Calculated properties

Compound & Space group & System & measured & Theory & n_BSE(589 nm) \\
\hline
PbClI & P-1, #2 & - & - & HSE06+BSE & 2.684 \\
Be3ZnSe4 & P-43m, #215 & - & - & HSE06+BSE & 2.673 \\
Al3BN4 & P-43m, #215 & +0.5% biaxial strain in the (110) plane & - & HSE06+BSE & 2.225 \\
Ge2N2O & Cmc21, #36 & -1% uniaxial strain along [010] & Ge2N2O (phase not stated): refractive index = 1.8 (film, GeO2 layer nitrided by long ammonia anneal) & HSE06+BSE & 2.108 \\
β-TeO3 & - & +0.8% uniaxial strain along [0001] & - & G0W0+BSE & 2.087 \\
K3ClBr2 & P-3m1, #164 & at 2 GPa & - & HSE06+BSE & 1.797 \\
ZnSnO3 & R-3, #148 & on the lattice of ZnTiO3 & - & HSE06+BSE & 2.024 \\
MgSn2O5 & Cmcm, #63 & - & - & HSE06+BSE & 1.957 \\
rutile TiO2 & - & +3.6% shear strain between [110] and [001] & unstrained TiO2 (rutile, P42/mnm): refractive index = 2.71 (at 500 nm) & HSE06+BSE & 2.727 \\
ordered Sc0.5In0.5N & P-4m2, #115 & -1.5% uniaxial strain along [001] & - & HSE06+BSE & 2.801 \\
ordered Ga0.25Al0.75N & R-3m, #166 & -2% biaxial strain in the (0001) plane & - & HSE06+BSE & 2.329 \\
sinoite (Si2N2O) & - & +3.38% shear strain between [001] and [100] & unstrained Si2N2O (Cmc21): refractive index = 1.74 (at 589 nm, least principal value) & HSE06+BSE & 1.922 \\
ordered MgS0.5Se0.5 & R-3m, #166 & at 10 GPa & - & HSE06+BSE & 2.584 \\
Mg5ZnO6 & P4/mmm, #123 & at 4.5 GPa & - & HSE06+BSE & 1.895 \\
KTaO3 & Cmmm, #65 & - & KTaO3 (phase not stated): refractive index = 2.24 (2 to 77 K) & HSE06+BSE & 2.242 \\
MgInBr2Cl & P4/mmm, #123 & +3% uniaxial strain along [110] & - & HSE06+BSE & 2.422 \\
InAlS3 & R3c, #161 & -4.5% uniaxial strain along [0001] & - & HSE06+BSE & 3.029 \\
GaB3N4 & P-43m, #215 & - & - & HSE06+BSE & 2.181 \\
Y2HfO5 & Cmcm, #63 & - & - & HSE06+BSE & 1.970 \\
SrSiO3 & Pm-3m, #221 & -1.6% uniaxial strain along [110] & unstrained SrSiO3 (monoclinic): refractive index = 1.637 (at 589 nm, larger of two listed indices) & HSE06+BSE & 1.979 \\
SrO & P63/mmc, #194 & on the lattice of BaO & unstrained SrO (rock-salt, Fm-3m): refractive index = 1.87 (at 589 nm) & HSE06+BSE & 2.082 \\
TlCdFBr2 & P21/m, #11 & - & - & HSE06+BSE & 2.247 \\
GaAl2N3 & Immm & - & GaAl2N3 (alloy, P63mc): refractive index = 2.176 (film, in the basal plane, prism coupling at 632.8 nm) & G0W0+BSE & 2.370 \\
ordered Sc0.5Ga0.5N & Pmc21, #26 & - & - & HSE06+BSE & 2.543 \\